Calculations on trigonal MgHg5Se4Te2 (space group P3m1) with PBEsol+D3 yield an average volume per atom of 30.1 A^3/atom.
Calculations on CsK3Ag2As2 (space group Pm) with r2SCAN (remark: doubtful) yield a mh* (harmonic average over directions) of 3.716 m_0.
With WC, we obtain for orthorhombic BaInGa2Ge (space group Imm2) a density of states N(E) averaged over approximately EF ± 0.2 eV of 0.329 states/eV per atom.
With PBEsol, we obtain for indium vanadate-V ((001)-plane biaxial strain: +1.5%) an average volume per atom of 11.1 A^3/atom. Experiment gives unstrained InVO4 (Cmcm) a volume of 13.53 Å³/atom (diffraction).